First-principles data

Crystal; Symmetry; Case; Functional; Remark; Result; observed
rhombohedral Ba3 Lu4 O9; R32, no. 155; +3.6% shear strain between [11-20] and [1-100]; DSH; -; theoretical direct gap Eg,dir 6.016 eV; unstrained Ba3 Lu4 O9 (R3): band gap = 5.64 eV (powder, diffuse reflectance)
tetragonal Ag1 Be1 Ge1 Li1 S4; I-4, no. 82; -; PBEsol; -; CBM effective mass 0.43 m0; -
monoclinic Bi1 Lu1 O4; P2/c, no. 13; -; r2SCAN; -; volume per atom 12.6 Å3/atom; -
RuO4; C2/c; at 1.5 GPa; DD-PBE0; -; theoretical energy gap 5.07 eV; -
rhombohedral C7 Si4 Ti3; R3m, no. 160; +2% biaxial strain in the (10-10) plane, other dimensions held; PBEsol; without LO-TO splitting; highest optical phonon frequency at Γ 806 cm-1; -
orthorhombic I3 N2 Rb1 Si2; Pmmn, no. 59; -; HSE06; -; theoretical energy gap 0.00 eV; -
CuPdAs; F-43m; -; LDA (VWN); -; "near-Fermi-level density of states (DOS, window half-width ≈ 0.2 eV) 0.521 states/eV per atom; avg. Fermi velocity vF 7.470 10⁵ m/s"; -
trigonal As2 F2 O6 Ti1; P-3m1, no. 164; -; rVV10; -; volume per atom 14.2 Å3/atom; -
trigonal Ga2 N2 Ta1 Ti3; P3m1, no. 156; -; rev-vdW-DF2; doubtful: it includes the strain energy of another functional's geometry; ΔEf -1.21 eV atom⁻¹; -
rhombohedral As5 Ga1 In6 P2; R3m, no. 160; -; HISS; -; theoretical direct gap Eg,dir 0.847 eV; -
Zr8Pd; I4/mmm; -; MACE-MPA-0 (machine-learned potential); without LO-TO splitting; highest optical phonon frequency at Γ 153 cm-1; -
orthorhombic As2 Ga2 In3 P3; Imm2, no. 44; +1% biaxial strain in the (001) plane; r2SCAN; -; "total energy per atom referenced to zero strain 1.545 meV/atom; average of the two in-plane principal stresses (tension taken as positive) 0.999 GPa"; -
tetragonal FeCo; -; -; PBEsol; -; magnetic moment per atom 2.22 μB/atom; FeCo (CsCl type (B2), Pm-3m): saturation moment per atom = 2.35 μB (atomically ordered)
rhombohedral Br6 Ge2 K1 Tl1; R3, no. 146; -; HSE06; without LO-TO splitting; highest optical phonon frequency at Γ 222 cm-1; -
trigonal Al3 Ni2 Rh1; P-3m1, no. 164; -; HSE03; without LO-TO splitting; highest optical phonon frequency at Γ 346 cm-1; -
tetragonal As4 Ge1 Hg2 Sn1; I-42m, no. 121; -; r2SCAN; -; lowest zone-center optical phonon frequency (negative if imaginary) 13.47 cm-1; -
tetragonal ordered AlP0.4As0.6; I-4m2, no. 119; +1% biaxial strain in the (110) plane; r2SCAN; without LO-TO splitting; highest optical phonon frequency at Γ 448 cm-1; -
tetragonal Ni1 Pd2; I4/mmm, no. 139; +3% uniaxial strain along [001], other dimensions held; BLYP; -; magnetic moment per atom 0.46 μB/atom; -
tetragonal Be1 Li2 Si1 Te4; I-4, no. 82; -; r2SCAN+D3(BJ)-ATM; -; CBM effective mass 0.59 m0; -
Sc2PbSnO6; R3; -; SevenNet-l3i5 (machine-learned potential); -; "elastic constant C44 49.92 GPa; isotropic Poisson ratio (VRH) 0.322; isotropic aggregate VP 5.712 km/s; S-wave velocity of the polycrystalline material 2.927 km/s; elastic Debye temperature θD 410.6 K"; -
orthorhombic As3 Ga3 In1 Sb1; Amm2, no. 38; at 1 GPa; SevenNet-l3i5 (machine-learned potential); without LO-TO splitting; highest optical phonon frequency at Γ 219 cm-1; -
BaSiO3; R-3m; -1.2% biaxial strain in the (11-20) plane; LDA; -; theoretical direct gap Eg,dir 3.865 eV; -
ZnCd2HgS3Se; Pm; -; MACE-MPA-0 (machine-learned potential); -; K0 50 GPa; -
rhombohedral F6 Si1 Sr1; R-3, no. 148; -; r2SCAN; -; theoretical energy gap 8.50 eV; -